DFT results

compound & space group & method & remark & result & observed \\
\hline
double perovskite Ba$_{2}$ZnOsO$_{6}$ & - & DFT-r2SCAN & - & maximum on-site magnetic moment 0.89 μB; J$_{s}$ 0.18 T; Fermi-level spin polarization magnitude 100 %; energy of the lowest non-ferromagnetic order relative to the ferromagnetic state 22 meV per magnetic atom & - \\
monoclinic gadolinium borate & #14 & DFT-PBE & - & maximum on-site magnetic moment 6.79 μB; J$_{s}$ 0.00 T; energy of the lowest non-ferromagnetic order relative to the ferromagnetic state -2.7 meV per magnetic atom & GdBO3 (C2/c): saturation moment per atom 1.32 μB (powder, 2 K, magnetisation saturated in 9 T) \\
tetragonal CrMn$_{3}$Co$_{2}$Ge$_{2}$ & #115 & DFT-r2SCAN & - & maximum on-site magnetic moment 3.34 μB; J$_{s}$ 0.59 T; Fermi-level spin polarization magnitude 56 %; energy of the lowest non-ferromagnetic order relative to the ferromagnetic state -186 meV per magnetic atom & - \\
tetragonal RbVNiAs$_{2}$ & #129 & DFT-r2SCAN & - & maximum on-site magnetic moment 1.33 μB; J$_{s}$ 0.00 T; Fermi-level spin polarization magnitude 0.0 %; energy of the lowest non-ferromagnetic order relative to the ferromagnetic state -68 meV per magnetic atom & - \\
rhombohedral MgMnO$_{3}$ & #161 & r²SCAN+U & - & maximum on-site magnetic moment 2.65 μB; J$_{s}$ 0.74 T; energy of the lowest non-ferromagnetic order relative to the ferromagnetic state 10 meV per magnetic atom & MgMnO3 (R-3): ordered moment 2.527 μB (for Mn, 3 K, powder neutron diffraction) \\
trigonal Lu$_{6}$Co$_{6}$Ni$_{16}$Al & #156 & DFT-r2SCAN & the magnetic order is undecided & maximum on-site magnetic moment 1.89 μB; J$_{s}$ 0.00 T; Fermi-level spin polarization magnitude 0.0 %; energy of the lowest non-ferromagnetic order relative to the ferromagnetic state -1 meV per magnetic atom & - \\
α-ferric oxyhydroxide & - & DFT-r2SCAN & - & maximum on-site magnetic moment 3.76 μB; J$_{s}$ 0.00 T; energy of the lowest non-ferromagnetic order relative to the ferromagnetic state -257 meV per magnetic atom & ordered moment 3.8 μB (powder, for Fe, quoted from Bocquet and Kennedy), saturation magnetisation 0.0025 T (α, goethite, 298 K, approximate, weak ferromagnetism of antiferromagnet) \\
Co3RhN & Pm-3m & DFT-r2SCAN & - & maximum on-site magnetic moment 1.79 μB; J$_{s}$ 1.44 T; Fermi-level spin polarization magnitude 85 % & - \\
hexagonal Cu(IO$_{3}$)$_{3}$ & #173 & r²SCAN+rVV10 & - & maximum on-site magnetic moment 1.04 μB; J$_{s}$ 0.13 T; energy of the lowest non-ferromagnetic order relative to the ferromagnetic state 3 meV per magnetic atom & - \\
tetragonal CoNiAl$_{2}$ & #123 & DFT-r2SCAN & - & maximum on-site magnetic moment 0.77 μB; J$_{s}$ 0.18 T; Fermi-level spin polarization magnitude 23 %; energy of the lowest non-ferromagnetic order relative to the ferromagnetic state 12 meV per magnetic atom & - \\
Heusler Fe$_{2}$TiAl & - & DFT-r2SCAN & - & maximum on-site magnetic moment 0.79 μB; J$_{s}$ 0.23 T; Fermi-level spin polarization magnitude 93 %; energy of the lowest non-ferromagnetic order relative to the ferromagnetic state 26 meV per magnetic atom & Fe2TiAl (phase not stated): saturation moment per atom 0.0275 μB (4.2 K) \\
charge-disproportionated calcium ferrate(IV) & - & DFT-HSE06 & - & maximum on-site magnetic moment 3.87 μB; J$_{s}$ 0.88 T & ordered moment 3.5 μB (for Fe, the larger of two sites' moments, by neutron diffraction) \\
rhombohedral Li$_{2}$MoTcO$_{6}$ & #146 & DFT-r2SCAN & - & maximum on-site magnetic moment 1.43 μB; J$_{s}$ 0.00 T; energy of the lowest non-ferromagnetic order relative to the ferromagnetic state -96.8 meV per magnetic atom & - \\
tetragonal cupric oxide & #131 & r²SCAN+rVV10 & - & maximum on-site magnetic moment 0.58 μB; J$_{s}$ 0.00 T; energy of the lowest non-ferromagnetic order relative to the ferromagnetic state -39 meV per magnetic atom & CuO (monoclinic, C2/c): ordered moment 0.6 μB (for Cu) \\
trigonal Li$_{3}$MoBr$_{6}$ & #157 & r²SCAN+D4 & - & maximum on-site magnetic moment 1.81 μB; J$_{s}$ 0.00 T; energy of the lowest non-ferromagnetic order relative to the ferromagnetic state -121 meV per magnetic atom & - \\
monoclinic SrNi$_{3}$O$_{6}$ & #12 & r²SCAN+U & - & maximum on-site magnetic moment 1.66 μB; J$_{s}$ 0.00 T; energy of the lowest non-ferromagnetic order relative to the ferromagnetic state -5 meV per magnetic atom & - \\
tetragonal chromium dioxide & #122 & r²SCAN+U & - & maximum on-site magnetic moment 1.65 μB; J$_{s}$ 0.46 T; Fermi-level spin polarization magnitude 100 %; energy of the lowest non-ferromagnetic order relative to the ferromagnetic state 22.2 meV per magnetic atom & CrO2 (rutile, P42/mnm): saturation magnetisation 0.647 T (293 K) \\
CrGe & Pnma & DFT-r2SCAN & - & maximum on-site magnetic moment 2.53 μB; J$_{s}$ 0.00 T; Fermi-level spin polarization magnitude 0.0 %; energy of the lowest non-ferromagnetic order relative to the ferromagnetic state -70 meV per magnetic atom & - \\
tetragonal K$_{2}$V$_{2}$As$_{2}$O & #139 & DFT-r2SCAN & the magnetic order is undecided & maximum on-site magnetic moment 1.51 μB; J$_{s}$ 0.32 T; Fermi-level spin polarization magnitude 80 %; energy of the lowest non-ferromagnetic order relative to the ferromagnetic state 0.6 meV per magnetic atom & - \\
Li4Mn2P3 & C222 & DFT-r2SCAN & - & maximum on-site magnetic moment 3.76 μB & - \\
Na2CrO3 & Cmc21 & r²SCAN+U & the magnetic order is undecided & maximum on-site magnetic moment 1.53 μB; J$_{s}$ 0.29 T; energy of the lowest non-ferromagnetic order relative to the ferromagnetic state 0.2 meV per magnetic atom & - \\
orthorhombic CeNiB$_{4}$ & #65 & DFT-r2SCAN & the magnetic order is undecided & maximum on-site magnetic moment 0.22 μB; J$_{s}$ 0.11 T; Fermi-level spin polarization magnitude 8 %; energy of the lowest non-ferromagnetic order relative to the ferromagnetic state 2 meV per magnetic atom & - \\
tetragonal MnNi$_{2}$Be & #123 & DFT-r2SCAN & - & maximum on-site magnetic moment 3.56 μB; J$_{s}$ 0.00 T; Fermi-level spin polarization magnitude 0.0 %; energy of the lowest non-ferromagnetic order relative to the ferromagnetic state -247 meV per magnetic atom & - \\
cubic CeRh$_{3}$C & #221 & DFT-r2SCAN & - & maximum on-site magnetic moment 0.71 μB & - \\
trigonal Rb$_{2}$CrF$_{6}$ & #164 & r²SCAN+U & the magnetic order is undecided & maximum on-site magnetic moment 1.63 μB; J$_{s}$ 0.17 T; energy of the lowest non-ferromagnetic order relative to the ferromagnetic state 0.0 meV per magnetic atom & - \\
hexagonal Y$_{2}$Ni$_{17}$ & - & DFT-r2SCAN & - & maximum on-site magnetic moment 0.66 μB; J$_{s}$ 0.45 T; Fermi-level spin polarization magnitude 67 %; energy of the lowest non-ferromagnetic order relative to the ferromagnetic state 23 meV per magnetic atom & saturation moment per atom 0.242 μB (magnetic measurement) \\
trigonal MnV$_{2}$Te$_{3}$ & #164 & DFT-r2SCAN & - & maximum on-site magnetic moment 4.50 μB; J$_{s}$ 0.00 T; energy of the lowest non-ferromagnetic order relative to the ferromagnetic state -30.7 meV per magnetic atom & - \\
monoclinic Tl$_{2}$CuBeCl$_{6}$ & #11 & r²SCAN+rVV10 & - & maximum on-site magnetic moment 0.56 μB; J$_{s}$ 0.00 T; energy of the lowest non-ferromagnetic order relative to the ferromagnetic state -18 meV per magnetic atom & - \\
monoclinic Na$_{5}$Fe$_{2}$Au$_{3}$O$_{10}$ & #12 & r²SCAN+U & the magnetic order is undecided & maximum on-site magnetic moment 3.89 μB; J$_{s}$ 0.00 T; energy of the lowest non-ferromagnetic order relative to the ferromagnetic state -1 meV per magnetic atom & - \\
tetragonal Rb$_{2}$VF$_{5}$ & #123 & r²SCAN+U & - & maximum on-site magnetic moment 1.52 μB; J$_{s}$ 0.00 T; energy of the lowest non-ferromagnetic order relative to the ferromagnetic state -13 meV per magnetic atom & - \\
CaCu5-type YCo$_{5}$ & - & DFT-r2SCAN & - & maximum on-site magnetic moment 1.86 μB; J$_{s}$ 1.12 T; Fermi-level spin polarization magnitude 79 %; energy of the lowest non-ferromagnetic order relative to the ferromagnetic state 72.1 meV per magnetic atom & ordered moment 1.74 μB (CaCu5 type, for Co, neutron diffraction), saturation magnetisation 1.06 T (hexagonal) \\
orthorhombic BaVRuH$_{6}$ & #43 & DFT-r2SCAN & - & maximum on-site magnetic moment 1.83 μB; J$_{s}$ 0.32 T; energy of the lowest non-ferromagnetic order relative to the ferromagnetic state 6 meV per magnetic atom & - \\